Simulation summary

Compound	Space group	experiment	Functional	Remark	Magnetic moment [μB per atom]
AgIBr4	C2/c, monoclinic	-	HSE06	-	0.00
Li8Fe4O11	P1, triclinic	-	r2SCAN+U	-	0.00
KNiTiS3	P2_1/m, monoclinic	-	r2SCAN	-	0.00
Sc3SbTe3	Pm-3m, cubic	-	r2SCAN	-	0.00
V13Rh3	Amm2	-	r2SCAN	-	0.00
MnCo4Al3	Pmmm, orthorhombic	-	r2SCAN	the magnetic order is undecided	0.58
Bi5Ru2O12	C2/m, monoclinic	-	r2SCAN	-	0.00
orthorhombic Cu4SnS4	-	-	r2SCAN	-	0.00
DyCo3B2	P6/mmm, hexagonal	saturation moment per atom 1.267 μB (5 K, SQUID magnetometry)	r2SCAN	4f moments left out	0.00
Mg4TeSe2S	P-4m2	-	r2SCAN	-	0.00
infinite-layer SrCuO2	P4/mmm	-	r2SCAN	-	0.00
MnTi3Se6	R-3	-	r2SCAN	-	0.30
Lu6Mn23	Fm-3m, cubic	saturation moment per atom 0.317 μB (spontaneous magnetization)	r2SCAN	-	1.19
MgCo3O6	C2/m, monoclinic	-	r2SCAN	the magnetic order is undecided	0.00
Ag4TeSe2	C2/m, monoclinic	-	r2SCAN	-	0.00
Ti3PtN	R-3c, rhombohedral	-	r2SCAN	-	0.00
BaO3	P-42_1m, tetragonal	-	HSE06	-	0.00
VNiAl	Cmcm, orthorhombic	-	r2SCAN	-	0.00
Mg3(BO3)(OH)2F	Pm, monoclinic	-	r2SCAN+rVV10	-	0.00
CaMg2Ni9	R-3m, rhombohedral	-	r2SCAN	-	0.32
TiVO3	R3c	-	r2SCAN	-	0.00
Pb2MgWO6	Fm-3m, cubic	-	r2SCAN	-	0.00
AgIn3P2Se2	P-4m2, tetragonal	-	r2SCAN+rVV10	-	0.00
Zr4IrGa	I422, tetragonal	-	r2SCAN	-	0.00
Mg3Al	Pm-3m, cubic	-	r2SCAN	-	0.00
Hf5CoSn3	P6_3/mcm, hexagonal	-	r2SCAN	-	0.08
Ti5TaN6	C2/m, monoclinic	-	r2SCAN	-	0.00
Th2OsSn	Fm-3m, cubic	-	r2SCAN+rVV10	-	0.00
spinel CdAl2O4	Fd-3m, cubic	-	r2SCAN	-	0.00
YRhGa	Pnma, orthorhombic	-	PBEsol	-	0.00
NbNiB2	Pnma, orthorhombic	-	r2SCAN	-	0.00
MnGaAl3	R-3m	-	r2SCAN	-	0.00